First-principles data

Q: What does the Hubbard-I limit (on PBEsol, with multiplets scaled to measurement) give for Eu1 Pd1 Sn1 (space group Pnma)?
A: The f ion's valence in the Hubbard-I limit is 2.